Computed values

Compound, Symmetry, System, Functional, Remark, Result, lab value
Br4CoCr, No. 65, -, PBEsol, -, cell length a 8.325 Å; b lattice parameter 8.568 Å; unit-cell edge length c 3.785 Å; calculated density 5.296 g/cm3; average nearest-neighbor distance ⟨dNN⟩ 2.521 Å; smallest first-neighbour distance of cobalt 2.501 Å, -
Bi2GeS2Te2, No. 8, at 4 gigapascals, r2SCAN, doubtful, cell length a 12.79 Å, -
C2Hf3N4Nb3, No. 12, "C2/m site ordering, fraction of unlike pairs = 50%", r2SCAN, -, cell length a 16.51 Å; b lattice parameter 3.176 Å; unit-cell edge length c 5.509 Å; calculated density 10.90 g/cm3; average nearest-neighbor distance ⟨dNN⟩ 2.221 Å; β angle of the conventional unit cell 109.5 degrees, -
FeNi, No. 12, -, PBE, -, cell length a 9.357 Å; b lattice parameter 2.509 Å; unit-cell edge length c 4.378 Å; calculated density 8.373 g/cm3; average nearest-neighbor distance ⟨dNN⟩ 2.502 Å; β angle of the conventional unit cell 117.8 degrees, "FeNi (tetrataenite, P4/mmm): density 8.28 g/cm³"
GaInO5Zn2, No. 194, -, PBEsol, -, cell length a 3.306 Å; unit-cell edge length c 22.41 Å; calculated density 6.190 g/cm3; average nearest-neighbor distance ⟨dNN⟩ 1.976 Å, "a = 3.291, c = 22.485 Å (single crystal, single-crystal XRD)"
CdPbSSe, No. 156, -, PBEsol, -, cell length a 4.316 Å; unit-cell edge length c 7.709 Å; calculated density 5.749 g/cm3; average nearest-neighbor distance ⟨dNN⟩ 2.624 Å, -
PbSeSnTe, No. 11, -, PBEsol, -, cell length a 8.738 Å; b lattice parameter 4.372 Å; unit-cell edge length c 12.42 Å; calculated density 7.453 g/cm3; average nearest-neighbor distance ⟨dNN⟩ 3.031 Å; β angle of the conventional unit cell 90.07 degrees, -
Mg2Mn2N, P4/mmm, -, PBE, -, cell length a 4.354 Å; unit-cell edge length c 3.750 Å; calculated density 4.028 g/cm3; average nearest-neighbor distance ⟨dNN⟩ 2.196 Å, -
HfNTi, No. 31, +1.2% (010) biaxial strain, PBEsol, -, cell length a 3.156 Å; b lattice parameter 5.073 Å; unit-cell edge length c 5.129 Å; calculated density 9.723 g/cm3; average nearest-neighbor distance ⟨dNN⟩ 2.122 Å; smallest first-neighbour distance of hafnium 2.192 Å, -
Mn2O6Te, No. 136, under uniaxial strain of -2% in the [110] direction, PBEsol, -, cell length a 4.515 Å; unit-cell edge length c 9.152 Å; calculated density 5.938 g/cm3; average nearest-neighbor distance ⟨dNN⟩ 1.924 Å; smallest first-neighbour distance of manganese 1.897 Å; distance from Mn to its farthest first-shell neighbor 1.947 Å, "unstrained Mn2O6Te (trirutile, P42/mnm): a = 4.608, c = 9.114 Å (powder, X-ray diffraction), density 5.72 g/cm³ (powder, X-ray density)"
AlGa6Sb7, No. 44, +0.5% (001) biaxial strain, r2SCAN, -, cell length a 4.369 Å; b lattice parameter 30.55 Å; unit-cell edge length c 6.107 Å; calculated density 5.286 g/cm3; average nearest-neighbor distance ⟨dNN⟩ 2.661 Å; smallest first-neighbour distance of antimony 2.659 Å, -
ScInN2, R-3m, +3% biaxial strain in the (11-20) plane, PBEsol, -, cell length a 3.310 Å; unit-cell edge length c 16.02 Å; calculated density 6.299 g/cm3; average nearest-neighbor distance ⟨dNN⟩ 2.277 Å; smallest first-neighbour distance of scandium 2.257 Å; distance from Sc to its farthest first-shell neighbor 2.308 Å, -
HfSrTe6, -, isolated sheet, PBE, -, cell length a 4.353 Å; average nearest-neighbor distance ⟨dNN⟩ 3.095 Å; vertical distance between the top and bottom atoms 9.285 Å, -
Al2Li3, No. 166, +2% (0001) biaxial strain, PBEsol, -, cell length a 4.530 Å; unit-cell edge length c 14.09 Å; calculated density 1.488 g/cm3; average nearest-neighbor distance ⟨dNN⟩ 2.755 Å; smallest first-neighbour distance of lithium 2.740 Å; distance from Li to its farthest first-shell neighbor 3.266 Å, "unstrained Al2Li3 (R-3m): a = 4.508, c = 14.259 Å"
MnFe2Pt4Ni5, Pmm2, -2% biaxial strain in the (100) plane, LDA, -, cell length a 3.709 Å; b lattice parameter 3.567 Å; unit-cell edge length c 10.76 Å; calculated density 14.46 g/cm3; average nearest-neighbor distance ⟨dNN⟩ 2.505 Å; smallest first-neighbour distance of iron 2.489 Å, -
BiP3Se2Te4, No. 44, -, r2SCAN, -, cell length a 4.080 Å; b lattice parameter 5.938 Å; unit-cell edge length c 21.27 Å; calculated density 6.252 g/cm3; average nearest-neighbor distance ⟨dNN⟩ 2.786 Å, -
IrPt3Si4, No. 6, -1.5% (001) biaxial strain, PBE, -, cell length a 5.469 Å; b lattice parameter 3.556 Å; unit-cell edge length c 6.105 Å; calculated density 12.44 g/cm3; average nearest-neighbor distance ⟨dNN⟩ 2.420 Å; smallest first-neighbour distance of platinum 2.408 Å, -
NaS4ScY2, No. 12, under uniaxial strain of -1.5% in the [010] direction, PBE, -, cell length a 12.85 Å; b lattice parameter 3.814 Å; unit-cell edge length c 6.782 Å; calculated density 3.806 g/cm3; average nearest-neighbor distance ⟨dNN⟩ 2.692 Å; smallest first-neighbour distance of sodium 2.757 Å, -
ordered MgSn0.5Si0.5N2, No. 5, -, PBE, -, cell length a 10.14 Å; b lattice parameter 4.743 Å; unit-cell edge length c 9.368 Å; calculated density 4.189 g/cm3; average nearest-neighbor distance ⟨dNN⟩ 1.907 Å; β angle of the conventional unit cell 117.8 degrees, -
CCr9Ga4Sm, No. 140, -, PBE, -, cell length a 8.557 Å; unit-cell edge length c 11.46 Å, -
CuO, No. 131, under uniaxial strain of +2.4% in the [001] direction, PBE, -, cell length a 2.922 Å; unit-cell edge length c 5.285 Å; calculated density 5.856 g/cm3; average nearest-neighbor distance ⟨dNN⟩ 1.970 Å; smallest first-neighbour distance of oxygen 1.970 Å; distance from O to its farthest first-shell neighbor 1.970 Å, "unstrained CuO (monoclinic, C2/c): density 6.4 g/cm³ (298 K)"
PbSnO3, Pm-3m, at 20 GPa, PBE, -, cell length a 3.980 Å; calculated density 9.848 g/cm3; average nearest-neighbor distance ⟨dNN⟩ 2.155 Å; average distance from the Sn site to its 6 nearest neighbors 1.990 Å, PbSnO3 (phase not stated) at ambient pressure: density 8.1 g/cm³
EuGe2Zn2, No. 129, +1.5% (110) biaxial strain, PBEsol, -, cell length a 4.271 Å; unit-cell edge length c 10.56 Å; calculated density 7.379 g/cm3; average nearest-neighbor distance ⟨dNN⟩ 2.643 Å; smallest first-neighbour distance of europium 3.216 Å; distance from Eu to its farthest first-shell neighbor 3.397 Å, "unstrained EuGe2Zn2 (P4/nmm): a = 4.309, c = 10.793 Å (single crystal, single-crystal X-ray diffraction)"
CdCl2, No. 166, +1% (0001) biaxial strain, PBE+D3(BJ), -, cell length a 3.896 Å; unit-cell edge length c 17.29 Å; calculated density 4.018 g/cm3; average nearest-neighbor distance ⟨dNN⟩ 2.662 Å; smallest first-neighbour distance of chlorine 2.662 Å; distance from Cl to its farthest first-shell neighbor 2.662 Å, "unstrained CdCl2 (CdCl2 type, R-3m): a = 3.854 Å; unstrained CdCl2 (hexagonal, R-3m): density 4.047 g/cm³ (298 K)"